{"formula": "α-FeP4", "sg": "P21/c", "measured": "band gap = 0.32 eV (monoclinic, 300 K, thermal gap, twice the resistivity activation energy, resistivity vs temperature)", "xc": "revPBE", "computed energy gap [eV]": 0.88}
{"formula": "rock-salt EuS", "sg": "Fm-3m", "measured": "optical gap = 1.64 eV (at an unstated temperature, by optical absorption)", "xc": "r2SCANh", "computed energy gap [eV]": 0.00}
{"formula": "spinel ZnGa2O4", "sg": "Fd-3m", "case": "r2SCAN-optimized structure", "xc": "PBE0", "computed energy gap [eV]": 5.11}
{"formula": "Li2MoO3(TeO3)", "sg": "P21/c", "xc": "HSE06, corrected for spin-orbit coupling", "computed energy gap [eV]": 4.28}
{"formula": "half-Heusler HfCoSb", "sg": "F-43m", "xc": "optB88-vdW", "computed energy gap [eV]": 1.13}
{"formula": "hexagonal CdS", "case": "at the r2SCAN+rVV10 geometry", "measured": "band gap = 2.42 eV", "xc": "LC-ωPBE", "computed energy gap [eV]": 7.07}
{"formula": "Th3N4", "sg": "R-3m", "measured": "band gap = 1.7 eV", "xc": "HSE06 hybrid DFT", "computed energy gap [eV]": 2.39}
{"formula": "α-CsCl", "sg": "Pm-3m", "case": "at the r2SCAN+rVV10 geometry", "measured": "band gap = 8.3 eV", "xc": "G0W0 from PBE", "computed energy gap [eV]": 8.03}